{"compound": "HfMo2Si2C5", "space_group": "R3m, rhombohedral", "method": "HSE06 hybrid DFT", "calculated band gap [eV]": 0.0}
{"compound": "ScSbO4", "space_group": "I41/a", "method": "HISS", "remark": "doubtful: the cell is unstable against strain in DFT", "elastic modulus C11 [GPa]": 348.4, "elastic modulus C12 [GPa]": 167.0, "elastic modulus C13 [GPa]": 81.71, "elastic modulus C33 [GPa]": 257.9, "elastic modulus C44 [GPa]": 16.67}
{"compound": "Ti3RuCd2", "space_group": "P4/mmm", "method": "r2SCAN-L", "near-Fermi-level density of states (DOS, window half-width ≈ 0.4 eV) [states/eV per atom]": 0.782, "DOS spin polarization near E_F [%]": -3.19, "max. atomic spin moment m_s [μ_B]": 0.741}
{"compound": "Mn2As2O7", "space_group": "C2/m", "method": "r2SCAN meta-GGA", "remark": "not the ground state; without LO-TO splitting", "ω_max(Γ) [cm⁻¹]": 955}
{"compound": "CdZn3W4O16", "space_group": "P2, monoclinic", "method": "DFT-LDA", "calculated band gap [eV]": 2.9}
{"compound": "InAl6N7", "space_group": "R3m, rhombohedral", "system": "+1% strain applied along the [0001] axis", "method": "DFT (PBEsol)", "remark": "doubtful", "ε_s": 9}
{"compound": "CaFeMnGe2", "space_group": "I-4m2, tetragonal", "method": "mBEEF", "near-Fermi-level density of states (DOS, window half-width ≈ 0.2 eV) [states/eV per atom]": 0.672, "DOS spin polarization near E_F [%]": -24.16, "max. atomic spin moment m_s [μ_B]": 3.551}
{"compound": "HfScCu", "space_group": "P4/nmm, tetragonal", "method": "r2SCAN meta-GGA", "near-Fermi-level density of states (DOS, window half-width ≈ 0.2 eV) [states/eV per atom]": 1.182, "ħω_p (directional average) [eV]": 3.673, "ab-plane unscreened plasma frequency [eV]": 3.995, "ρ_0λ averaged over transport directions [10⁻¹⁶ Ω m²]": 12.08, "product of resistivity and electron mean free path in the ab plane [10⁻¹⁶ Ω m²]": 10.36, "ρλ along the c-axis [10⁻¹⁶ Ω m²]": 18.09}
{"compound": "InAl2NP2", "space_group": "Imm2, orthorhombic", "system": "at a pressure of 2 GPa", "method": "PET-OMat-S (machine-learned potential)", "V/N [Å³/atom]": 18}
{"compound": "CsBe4P3", "space_group": "P4/mmm", "system": "-1% uniaxial strain along [100]", "method": "r2SCAN meta-GGA", "elastic strain energy [meV per atom]": 0.825, "σ_uniaxial (tensile > 0) [GPa]": -1.558}
{"compound": "MgSnBr6", "space_group": "R-3, rhombohedral", "system": "+3% isotropic strain within the (0001) plane", "method": "DFT (PBEsol)", "remark": "doubtful", "ε_s": 13}
{"compound": "Ta2CoNi3", "space_group": "R-3m, rhombohedral", "method": "DFT-LDA", "remark": "doubtful: it includes the strain energy of another functional's geometry", "enthalpy of formation [eV atom⁻¹]": -0.3}
{"compound": "Cd2Hg3Te5", "space_group": "R3m, rhombohedral", "method": "HSE06 hybrid DFT", "calculated band gap [eV]": 0.4}
{"compound": "MnAu2", "space_group": "Immm", "system": "on the lattice of MnPt2", "method": "r2SCAN meta-GGA", "lowest q = 0 optical phonon frequency ν_opt (minus sign if imaginary) [cm⁻¹]": 96.27}
{"compound": "MgHfO3", "space_group": "R-3", "method": "r2SCAN meta-GGA", "m_e* [mₑ]": 2.13}
{"compound": "MnAlIn", "space_group": "Imma, orthorhombic", "method": "r2SCAN meta-GGA", "remark": "not the ground state", "V/N [Å³/atom]": 20}
{"compound": "V2Co3", "space_group": "I4/mmm, tetragonal", "system": "at a pressure of 8 GPa", "method": "SevenNet-l3i5 (machine-learned potential)", "lowest q = 0 optical phonon frequency ν_opt (minus sign if imaginary) [cm⁻¹]": 114.9}
{"compound": "Ti2Ge", "space_group": "P63/mmc", "method": "HSE06 hybrid DFT", "enthalpy of formation [eV atom⁻¹]": -0.6}
{"compound": "Cu2GaAl2", "space_group": "P-3m1, trigonal", "method": "DFT (PBEsol)", "elastic modulus C33 [GPa]": 218.8, "elastic modulus C44 [GPa]": 44.75, "ħω_p (directional average) [eV]": 6.824, "ab-plane unscreened plasma frequency [eV]": 7.297, "Drude ħω_p (c-axis component) [eV]": 5.765, "ρ_0λ averaged over transport directions [10⁻¹⁶ Ω m²]": 10.74}
{"compound": "Cd5SnS4Te2", "space_group": "P3m1, trigonal", "method": "r2SCAN meta-GGA", "enthalpy of formation [eV atom⁻¹]": -0.6}
{"compound": "Ag10PtAu", "space_group": "Fmmm, orthorhombic", "system": "+3% isotropic strain within the (100) plane", "method": "r2SCAN meta-GGA", "remark": "doubtful", "elastic strain energy [meV per atom]": 15.71}
{"compound": "Lu2In2Se5S", "space_group": "Cm, monoclinic", "method": "r2SCAN+D3(BJ)", "lowest q = 0 optical phonon frequency ν_opt (minus sign if imaginary) [cm⁻¹]": 28.32}
{"compound": "BeCdHg2Te4", "space_group": "P-42m, tetragonal", "method": "DFT (PBEsol)", "lowest q = 0 optical phonon frequency ν_opt (minus sign if imaginary) [cm⁻¹]": 19.45, "isotropic average of the lattice thermal conductivity tensor at 300 K [W/m·K]": 1.706, "κ_L perpendicular to c at 300 K [W/m·K]": 1.803, "mean phonon thermal conductivity κ_ph at 300 K, excluding phonon-isotope scattering [W/m·K]": 1.716}
{"compound": "Hg3STe2", "space_group": "C2, monoclinic", "method": "MACE-MPA-0 (machine-learned potential)", "V/N [Å³/atom]": 32}
{"compound": "MgRuGa", "space_group": "Pmmm, orthorhombic", "system": "+1.6% isotropic strain within the (100) plane", "method": "r2SCAN meta-GGA", "unit-cell parameter a [Å]": 2.909, "unit-cell edge length b [Å]": 4.088, "unit-cell edge length c [Å]": 4.636, "theoretical density [g/cm^3]": 5.876, "average distance from each atom to its closest neighbor [Å]": 2.585, "shortest bond length from Ru to its first coordination sphere [Å]": 2.509}
{"compound": "KOsF6", "space_group": "R-3", "method": "DFT (PBEsol)", "V/N [Å³/atom]": 15, "measured": "volume = 15.14 Å³/atom (diffraction)"}
{"compound": "TiTaV2Ge2", "space_group": "P4mm, tetragonal", "method": "WC", "remark": "doubtful: it includes the strain energy of another functional's geometry", "enthalpy of formation [eV atom⁻¹]": -0.5}
{"compound": "GaBNAs", "space_group": "P-6m2, hexagonal", "system": "at a pressure of 0.5 GPa", "method": "rev-vdW-DF2", "V/N [Å³/atom]": 16}
{"compound": "diamond (carbon)", "system": "+1.2% isotropic strain within the (110) plane", "method": "CAM-B3LYP", "calculated band gap [eV]": 8.5, "measured": "C (diamond, Fd-3m): band gap = 5.47 eV (undoped)"}
{"compound": "baddeleyite titanium(IV) oxide", "method": "PBE0", "calculated band gap [eV]": 4.6, "measured": "TiO2 (phase not stated): band gap = 3.05 eV (at T above 800 K)"}
{"compound": "Ga2SbTe4", "space_group": "I4/m, tetragonal", "method": "HSE06 hybrid DFT", "elastic modulus C33 [GPa]": 57.48, "elastic modulus C44 [GPa]": 7.36, "polycrystalline Poisson's ratio ν (Hill average)": 0.205, "polycrystalline longitudinal sound velocity [km/s]": 2.274, "speed of sound (shear waves, polycrystal) [km/s]": 1.385, "θ_D from elastic constants [K]": 142.8}
{"compound": "Be3Zn2SeTe4", "space_group": "R3m, rhombohedral", "system": "-1.5% strain applied along the [11-20] axis", "method": "DFT (PBEsol)", "lowest q = 0 optical phonon frequency ν_opt (minus sign if imaginary) [cm⁻¹]": 36.82}